YAgSb2 (P4/nmm): theory against experiment

Lattice constant c
- calculated, PBEsol: 10.29 Å
- experiment: 10.48 Å (polycrystal, quoted from Sologub et al.)

Lattice constant a
- calculated, PBEsol: 4.272 Å
- experiment: 4.276 Å (polycrystal, quoted from Sologub et al.)